DFT results

Calculations on beta-Fe2PO5 (-1% uniaxial deformation along [110]) with DFT (r2SCAN) yield a density of states within about 0.4 eV of the Fermi level of 0.132 states/eV per atom, a largest spin moment on one atom of 3.897 μB, an energy relative to the unstrained cell of 0.780 meV/atom and a uniaxial stress, positive in tension of -2.092 GPa. As measured, unstrained Fe2PO5 (Pnma) has an ordered moment of 4.22 μB (for Fe, the larger of two iron sites, at 12.1 K).